Calculated properties

tetragonal CoCuAl2 in P4/mmm, (1 1 0) slab, t_film = 10.1 Å
functional: LDA
remark: doubtful: it includes the strain energy of another functional's geometry
surface energy: 1.88 J/m^2

tetragonal Lu2Pd2In in P4/mbm, (1 0 0) slab, t_film = 7.6 Å
functional: r²SCAN
average nearest-neighbour interatomic distance: 2.819 angstrom
film thickness (nucleus to nucleus): 6.034 angstrom
shortest nearest-neighbor distance: 2.746 angstrom

NiAs-type PtSb, (10-10) slab, t_film = 3.7 Å
functional: WC
D(E) averaged from about 0.2 eV below to about 0.2 eV above E_F: 0.910 states/eV per atom

orthorhombic TaNb2C3 in Immm
functional: PET-OMAD-S (machine-learned potential)
volume per atom: 11.0 A^3/atom

orthorhombic TaNbP2 in Imm2, neutral native phosphorus interstitial (P_i), 32 atoms per supercell
functional: r²SCAN
largest atomic shift in the host crystal: 0.274 angstrom

rhombohedral W2Mo5 in R-3m, (0001) slab, t_film = 6.3 Å
functional: GGA-PBEsol
average nearest-neighbour interatomic distance: 2.602 angstrom
film thickness (nucleus to nucleus): 5.023 angstrom
shortest nearest-neighbor distance: 2.511 angstrom

hcp aluminum in P63/mmc, (10-10) slab, t_film = 12.4 Å
functional: GGA-PBE
D(E) averaged from about 0.4 eV below to about 0.4 eV above E_F: 0.480 states/eV per atom

trigonal Fe3Co2Ni in P-3m1
functional: GGA-PBE
heat of formation: -0.01 eV per atom

tetragonal MgZnO2 in I41/amd, (0 0 1) slab, t_film = 10.6 Å
functional: PBE0@PBE
calculated band gap: 3.88 eV
lab value: Mg0.5Zn0.5O (alloy): band gap = 4.5 eV (film, metastable solid solution)

CdGeBr6, two-dimensional crystal
functional: optB88-vdW
electron effective mass: 1.53 m_e

tetragonal KCu4S3 in P4/mmm, bromine atom occupying a sulfur lattice site (BrS) (8-fold site), site fraction 1/12
functional: GGA-PBEsol
lattice parameter a: 3.848 angstrom
length of lattice vector c: 9.306 angstrom
mean dopant-site bond length (CN = 8): 2.794 angstrom
relative change in volume per atom: 3.971 %

monoclinic BiSbTe3 in C2/m
functional: PBEsol+D3(BJ)
calculated electronic gap between occupied and empty levels: 0.020 eV

trigonal ZrTiS2Se2 in P3m1
functional: PBE0
calculated largest energy gap near the Fermi level: 1.158 eV
calculated electronic gap between occupied and empty levels: 1.158 eV

rhombohedral LGSe in R3m, neutral selenium monovacancy (VSe) (next to 3 Ga and 1 Li), 28 atoms per supercell, pure elements as reference
functional: GGA-PBE
defect formation energy: 2.58 eV

monoclinic Ag10P2S8I3Cl in Cm
functional: GGA-PBE
electron effective mass: 0.21 m_e

monoclinic ZrSn2S6 in C2/m
functional: LDA
volume per atom: 21.4 A^3/atom

orthorhombic SnSi2O6 in C222
functional: r²SCAN
electron effective mass: 0.62 m_e

Ta2NbN3 in P-62c, Sb substituting for Ta (6-fold site), 1 in 12
functional: r²SCAN
energy of substitution: 7.09 eV

Al5P2As3 in R3m, (11-20) surface, 6.0 Å film
functional: PBE+D4
electron affinity χ: 5.06 eV

trigonal GaAl5N4As2 in P3m1, neutral arsenic monovacancy (VAs) (site 1 of 2), 36 atoms per supercell, pure elements as reference
functional: PBE+D3(BJ)
remark: doubtful: it includes the strain energy of another functional's geometry
defect formation energy: -0.08 eV

rhombohedral MnVN2 in R-3m, (11-20) slab, t_film = 7.2 Å
functional: GGA-PBE
net magnetization: 0.79 μB/atom

fcc palladium, (1 1 0) slab, t_film = 9.6 Å
functional: PBE+rVV10L
work function φ: 4.99 eV
lab value: work function = 5.2 eV (single crystal, (110) face, photoemission)

Sb2Te3 in R-3m
functional: LDA
volume per atom: 31.4 A^3/atom
lab value: volume = 31.24 Å³/atom (diffraction)

rhombohedral GeSb2Se4 in R3m
functional: HSE06
remark: doubtful: the step to a band edge, which was taken from another method's bands, may not hold here
calculated band gap: 0.34 eV

beta-Si3N4 in P63/m, neutral N vacancy (site 1 of 2), 28-atom cell, N-rich
functional: MACE-MPA-0 (machine-learned potential)
defect formation energy: 4.57 eV

orthorhombic NbW2MoS8 in Pmm2, neutral sulfur monovacancy (VS) (next to 2 Mo and 1 W), 24 atoms per supercell
functional: rev-vdW-DF2
D(E) averaged from about 0.4 eV below to about 0.4 eV above E_F: 0.302 states/eV per atom

tetragonal Lu2Si3N4O3 in P-421m, (1 0 0) slab, t_film = 11.4 Å
functional: HSE06@PBE
calculated smallest valence-to-conduction band gap at the same k-point: 2.700 eV

monoclinic WMoO6 in Pm, neutral oxygen monovacancy (VO) (site 6 of 6), 32 atoms per supercell
functional: rVV10
average outward relaxation of the first-neighbor shell around the defect: 0.487 angstrom
largest atomic shift in the host crystal: 0.514 angstrom

β-gallium(III) oxide in C2/m, (0 0 1) slab, t_film = 17.1 Å
functional: SevenNet-l3i5 (machine-learned potential)
surface energy: 0.98 J/m^2

wurtzite aluminum antimonide in P63mc, (11-20) slab, t_film = 10.9 Å
functional: WC
ionization energy: 4.89 eV
lab value: AlSb (phase not stated): ionisation energy = 5.22 eV (photothreshold)

InGaSe2 in P3m1
functional: r²SCAN+D3(BJ)
lattice parameter a: 3.880 angstrom
length of lattice vector c: 33.12 angstrom

MgAl2 in Cmmm, (010) surface, 12.6 Å film
functional: GGA-PBE
surface energy: 0.77 J/m^2